Compound & Symmetry & Case & Functional & Mean atomic volume [A^3/atom] & measured \\
\hline
ordered Sc$_{0.25}$Ga$_{0.25}$Al$_{0.5}$N & Cm, No. 8 & -3% [010] uniaxial strain & r2SCAN meta-GGA & 11.5 & - \\
arsenic tritelluride & C2/m, No. 12 & - & vdW-DF-cx & 28.2 & volume = 28.47 Å³/atom (diffraction) \\
MnCo$_{2}$Ni & P4mm, No. 99 & - & PET-OMat-S (machine-learned potential) & 11.0 & - \\
GeGaSbS4 & I-4m2 & - & DFT (PBEsol) & 20.7 & - \\
platinum digermanide & Pnnm, No. 58 & biaxially strained by -1% in the (001) plane & r2SCAN meta-GGA & 17.7 & unstrained PtGe2 (Pnnm): volume = 17.39 Å³/atom (diffraction) \\
Cu3Zn2Al5 & Cm & +2.4% uniaxial strain along [001] & PET-OMAD-S (machine-learned potential) & 14.6 & - \\
PbGe & F$\bar{4}$3m, No. 216 & - & DFT (PBEsol) & 32.8 & - \\
Hf$_{2}$Zr$_{2}$C$_{3}$P & R$\bar{3}$m, No. 166 & - & DFT (PBEsol) & 13.7 & - \\
MgZn$_{2}$O$_{3}$ & P3m1, No. 156 & - & MACE-MPA-0 (machine-learned potential) & 12.4 & - \\
Ni$_{3}$Ag$_{3}$Sn$_{2}$ & Pm, No. 6 & biaxially strained by +1% in the (001) plane & PET-OMat-S (machine-learned potential) & 16.3 & - \\
ordered CuIn$_{0.5}$Al$_{0.5}$Se$_{2}$ & I$\bar{4}$, No. 82 & +3% [100] uniaxial strain & DFT (PBEsol) & 22.8 & - \\
CoPd$_{3}$Si$_{4}$ & Pm, No. 6 & biaxially strained by +2.4% in the (001) plane & PET-MAD-S 1.6 (machine-learned potential) & 14.3 & - \\